Calculated properties

cubic AlCr (No. 227) / r²SCAN / calculated electronic band gap: 0.6 eV
monoclinic In4S4SeTe (No. 8) / PET-MAD-S 1.6+D3(BJ) (machine-learned potential) (remark: without LO-TO splitting) / highest optical phonon frequency at Γ: 312 cm⁻¹
tetragonal Ag2Cs3I (No. 123) / vdW-DF2 / average volume per atom: 50 Å³/atom
cubic AlPd4U (No. 216) / MACE-MPA-0 (machine-learned potential) / average volume per atom: 18 Å³/atom
orthorhombic BaBrSe (No. 71) / r2SCANh / calculated E_g^dir: 2.813 eV
orthorhombic CaCoY (No. 63), AFM stacking of FM (001) layers / r²SCAN / DOS within ~0.4 eV of E_F: 0.846 states/eV per atom / highest spin moment of any atom: 1.341 μ_B / E − E(FM start): 152.7 meV per Co atom
PtSbS (P213) / LAK / average volume per atom: 22 Å³/atom
Pd5Cu3 (P4/mmm), on the lattice of Au5Cu3 / MACE-MPA-0 (machine-learned potential) / B_0: 79 GPa
monoclinic CdLi4N2 (No. 12), (0001) biaxial strain, ε = -1.2% / GGA-PBEsol (remark: doubtful) / k (589 nm): 0.719
trigonal SeTeV (No. 164) / r2SCAN+D3(BJ) / formation enthalpy: -0.6 eV/atom
orthorhombic AgCu3Ga4Pt8 (No. 71), at p = 5 GPa / GGA-PBEsol / DOS within ~0.4 eV of E_F: 0.257 states/eV per atom
hexagonal AuIn4La12Pd (No. 189), (0001) biaxial strain, ε = -1.5% / GGA-PBEsol / average volume per atom: 30 Å³/atom
rhombohedral CdPbSTe (No. 160), at p = 0.5 GPa / optPBE-vdW (remark: doubtful: the gap is so narrow that the bands may be crossed or inverted) / calculated electronic band gap: 0.1 eV
cubic calcium pyrotantalate (No. 227) / MACE-MPA-0 (machine-learned potential) / formation enthalpy: -3.2 eV/atom
tetragonal Cu2NiSn (No. 123), uniaxially strained by -4.5% along [110] / r²SCAN / length of lattice vector a: 3.629 Å / cell parameter along the c axis: 4.012 Å / mass density: 9.583 g/cm^3 / average nearest-neighbor distance: 2.500 Å / shortest Ni–neighbor distance in the first coordination shell: 2.500 Å / maximum first-shell bond length around nickel: 2.705 Å
hexagonal SSb3Sc5 (No. 193) / GGA-PBEsol / DOS within ~0.4 eV of E_F: 0.702 states/eV per atom
Cs2NbCl4I2 (I4/mmm) / DFT-LDA / DOS within ~0.2 eV of E_F: 0.994 states/eV per atom
tetragonal yttrium orthotantalate (No. 88), at p = 20 GPa / GGA-PBEsol / average volume per atom: 11 Å³/atom [experiment: YTaO4 (P2/c) at ambient pressure: volume = 12.21 Å³/atom (diffraction)]
VNbMoMn (P42/mmc) / GGA-PBEsol / average volume per atom: 14 Å³/atom
tetragonal AlN7Sc6 (No. 139) / PET-OMat-S (machine-learned potential) / formation enthalpy: -1.8 eV/atom
ZnMn2TiO6 (R3), +1.5% biaxial strain in the (0001) plane / GGA-PBEsol / average volume per atom: 10 Å³/atom
monoclinic SbSiTe3 (No. 8), Cm ordering, 63% unlike pairs / OFR2 / DOS within ~0.4 eV of E_F: 0.375 states/eV per atom
tetragonal Cd2HgS3 (No. 139) / r²SCAN / average volume per atom: 21 Å³/atom
hexagonal chromium titanium aluminium carbide (No. 194), uniaxially strained by +1% along [0001] / MACE-MPA-0 (machine-learned potential) / average volume per atom: 11 Å³/atom
monoclinic Br6Hg3Se2Sn (No. 12) / PET-MAD-S 1.6 (machine-learned potential) / shear modulus (VRH average): 9.34 GPa / modulus of elasticity (Hill average): 24.58 GPa / max. Γ phonon freq. (computed cell): 219.6 cm⁻¹ / Poisson's ratio ν_H in the Hill approximation: 0.316 / longitudinal acoustic velocity (polycrystalline average): 2.456 km/s / transverse sound velocity v_t of the polycrystalline aggregate: 1.274 km/s
orthorhombic N10Ta3V3 (No. 38) / GGA-PBEsol / calculated E_g^dir: 0.483 eV
Mn2Co3GaS8 (R-3m) / DFT-LDA (remark: not the ground state) / DOS within ~0.4 eV of E_F: 0.465 states/eV per atom / spin polarization P close to the Fermi level: -4.75 % / highest spin moment of any atom: 4.076 μ_B
monoclinic Cu2Se3Si (No. 9), (100) biaxial strain, ε_∥ = +4.5%, ε_⊥ = 0 / r²SCAN / average nearest-neighbor distance: 2.370 Å / shortest Se–neighbor distance in the first coordination shell: 2.282 Å / maximum first-shell bond length around selenium: 2.567 Å
cubic Ca2O6SbY (No. 225) / DD-RSH-CAM / calculated E_g^dir: 6.287 eV / median photon energy hν for optical transitions: 11.77 eV
tetragonal germanium(IV) iodide (No. 121), at p = 6 GPa / HSE06+D3 / calculated electronic band gap: 1.3 eV
tetragonal Ga2MgTe4 (No. 97), at p = 4 GPa / HSE (remark: doubtful) / calculated electronic band gap: 0.2 eV
orthorhombic selenium(IV) oxide (No. 26) / r2SCAN+D4 / E_onset (α = 10 μm⁻¹): 4.600 eV / reflectivity R(λ = 589 nm): 12.26 % / refractive index at a wavelength of 589 nm: 2.078 / k (589 nm): 0.000 / refractive index at a wavelength of 193 nm: 2.179 / k (193 nm): 1.235 [experiment: SeO2 (P42/mbc): refractive index = 1.76 (at 589 nm)]